First-principles data

Fe [I4/mmm], -1% biaxial strain in the (001) plane; r2SCAN; volume per atom: 11 Å³/atom [experiment: unstrained Fe (Im-3m): volume = 11.64 Å³/atom (10 K, diffraction)]
monoclinic Ga$_4$Al$_4$P$_3$As$_5$ [Pm, no. 6], +1.6% strain along [010], no Poisson relaxation; r2SCAN; computed E$_g$^dir: 1.350 eV
hexagonal Ir$_2$N [P6$_3$/mmc, no. 194]; PET-MAD-S 1.6 (machine-learned potential); formation energy: 1.0 eV/atom
tetragonal CuCdS$_2$ [P$\bar{4}$m2, no. 115], P = 6 GPa; r²SCAN+D3(BJ); D(E) averaged from about 0.2 eV below to about 0.2 eV above E$_F$: 0.691 states/eV per atom; average v$_F$: 3.311 10⁵ m/s
trigonal ordered Cd$_{0.25}$Mg$_{0.75}$S [P3m1, no. 156]; PET-MAD-S 1.6 (machine-learned potential) (remark: without LO-TO splitting); highest-frequency Γ mode without LO–TO splitting: 394 cm⁻¹
trigonal YScMn$_2$O$_6$ [P$\bar{3}$m1, no. 164]; PBE; volume per atom: 12 Å³/atom
monoclinic SnPSe$_3$ [P2$_1$/c, no. 14], under uniaxial strain of -1% in the [100] direction; PBE; distance from P to its farthest first-shell neighbor: 2.260 Å; mean strain normal to the load axis: 0.317 %
RbAu3S2 [C2/m], -0.75% uniaxial strain along [010]; r2SCAN; distance from S to its farthest first-shell neighbor: 2.328 Å; mean strain normal to the load axis: 0.086 %